| Compound | Space group | System | Method | Remark | Result | observed |
|---|---|---|---|---|---|---|
| K₄ZnSb₂ | R3̄m | (101̄0)-plane biaxial strain: -2% | DFT (r2SCAN) | - | average volume per atom 41.6 Å3/atom | - |
| TiInSeS | R3m | - | r2SCAN-L | - | DOS within ~0.2 eV of E_F 0.596 states/eV per atom; average v_F 3.772 10⁵ m/s | - |
| MgCdSn₂P₂As₂ | P1 | - | HSEsol | - | frequency of the lowest Γ-point optical mode (negative values denote imaginary frequencies) 62.14 cm^-1 | - |
| Mg₂Si₂AsP₃ | C2 | - | DFT (r2SCAN) | - | electron effective mass m* 0.35 mₑ | - |
| magnesium aluminium oxide spinel | Fd3̄m | -1.2% uniaxial deformation along [111] | r2SCAN+D3(BJ) | without LO-TO splitting | highest-frequency Γ mode without LO–TO splitting 784 cm^-1 | unstrained MgAl2O4 (cubic spinel, Fd-3m): highest zone-centre phonon 782 cm⁻¹ (single crystal, Raman spectroscopy) |
| 4H-germanium | - | -0.8% uniaxial deformation along [112̄0] | DFT (LDA) | - | computed energy gap 0.00 eV | - |
| As₂OS₂ | P1 | - | PBEsol+D3(BJ) | doubtful: it relaxed to a cell whose proportions differ from the given one's by over 8% | harmonic average of the effective mass of holes over crystal directions 0.206 mₑ | - |
| Pt₃Cu₅ | R3̄m | - | DFT (r2SCAN) | - | electrical resistivity at 300 K 8.0 μΩ-cm | - |
| AuPAs | P3m1 | - | DFT (r2SCAN) | - | frequency of the lowest Γ-point optical mode (negative values denote imaginary frequencies) 119.7 cm^-1 | - |
| Sr₂ZnGa₃ | Cm | - | hybrid DFT (HSE06) | - | computed energy gap 0.00 eV | - |
| Li₂CdI₄ | P4̄2m | (001)-plane biaxial strain: -1.2% | r2SCAN+D3(BJ)-ATM | without LO-TO splitting | highest-frequency Γ mode without LO–TO splitting 313 cm^-1 | - |
| K₂Al₂P₂S | C2/m | - | PET-OMat-S (machine-learned potential) | - | G_Hill 19.18 GPa; VRH Young's modulus 47.98 GPa; ν_VRH 0.251; longitudinal acoustic velocity (polycrystalline average) 5.183 km s⁻¹; transverse acoustic velocity v_T in polycrystalline form 2.988 km s⁻¹; Debye temperature derived from elastic moduli 337.9 K | - |
| TiMoCN | P6̄ | - | r2SCAN+SOC | - | heat of formation -0.60 eV atom⁻¹ | - |
| Hf₈Rh₂AgAu | I4/mmm | - | HISS | - | computed energy gap 0.00 eV | - |
| K₂AuCoO₄ | Pm | - | DFT (PBEsol) | - | G_Hill 16.31 GPa; VRH Young's modulus 42.47 GPa; maximum zone-centre vibrational frequency of the computational cell 663.3 cm^-1; maximum atom-resolved spin moment 1.454 μB; ν_VRH 0.302; longitudinal acoustic velocity (polycrystalline average) 3.576 km s⁻¹ | - |
| Zr₅Co | P4/mmm | - | r2SCAN+rVV10 | - | DOS within ~0.2 eV of E_F 1.041 states/eV per atom | - |
| BiInF6 | R-3 | - | DFT (PBEsol) | - | elastic stiffness c33 35.03 GPa; elastic stiffness c44 20.09 GPa; ν_VRH -0.017; longitudinal acoustic velocity (polycrystalline average) 2.250 km s⁻¹; transverse acoustic velocity v_T in polycrystalline form 1.604 km s⁻¹; Debye temperature derived from elastic moduli 195.8 K | - |
| CaFe₂Si₂ | I4/mmm | -1% uniaxial deformation along [100] | TPSS | - | computed energy gap 0.00 eV | - |
| MgGa2S4 | P-42m | - | PET-OMat-S (machine-learned potential) | - | heat of formation -0.89 eV atom⁻¹ | - |
| GaPSSe₃ | P1 | - | DFT (LDA) | - | computed direct gap E_g,dir 1.718 eV | - |
| BaAgCuZn | R3m | - | DFT (r2SCAN) | - | DOS within ~0.2 eV of E_F 0.519 states/eV per atom; unscreened plasma energy averaged over polarisation directions 4.986 eV; bare in-plane plasma frequency ω_p,ab 5.768 eV; c-axis unscreened plasma energy 2.835 eV; direction-averaged ρλ 14.71 10⁻¹⁶ Ω m²; resistivity–mean free path product in the basal plane 11.71 10⁻¹⁶ Ω m² | - |
| BaSr₂CaTe₄ | P2/m | +1% (100) biaxial strain, out-of-plane dimension fixed | hybrid DFT (HSE06) | - | computed direct gap E_g,dir 2.413 eV | - |
| HfCu | P4/nmm | - | SOGGA | - | heat of formation -0.16 eV atom⁻¹ | - |
| TiPdSi | P6̄m2 | - | DFT (r2SCAN) | - | DOS within ~0.4 eV of E_F 0.536 states/eV per atom; unscreened plasma energy averaged over polarisation directions 3.857 eV; bare in-plane plasma frequency ω_p,ab 2.777 eV; c-axis unscreened plasma energy 5.404 eV; direction-averaged ρλ 15.95 10⁻¹⁶ Ω m²; resistivity–mean free path product in the basal plane 28.27 10⁻¹⁶ Ω m² | - |
| Mg₄CuGa | I422 | - | DFT (LDA) | - | DOS within ~0.2 eV of E_F 0.388 states/eV per atom | - |
| MgZn₃Se₄ | P4̄3m | lattice parameters set to MgZn₃S₄ values | r2SCAN+D4 | without LO-TO splitting | highest-frequency Γ mode without LO–TO splitting 381 cm^-1 | - |
| Mn₄S₃Te | Cm | - | PBEsol+DMFT | not the ground state | computed energy gap 2.17 eV | - |
| Al₆P₄AsSb | P3m1 | - | hybrid DFT (HSE06) | - | heat of formation -0.59 eV atom⁻¹ | - |
| YAuP₂ | I4̄m2 | - | DFT (PBEsol) | - | heat of formation -0.79 eV atom⁻¹ | - |
| Al₄GaN₅ | Immm | (001)-plane biaxial strain: -2.4% | revPBE0+SOC | - | computed energy gap 5.49 eV | - |
| Zn₅SnSi | P4/mmm | - | hybrid DFT (HSE06) | - | heat of formation 0.17 eV atom⁻¹ | - |
| ScZnRhO4 | Imma | +1.5% biaxial strain in the (100) plane, other dimensions held | DFT (PBEsol) | - | computed energy gap 0.56 eV | - |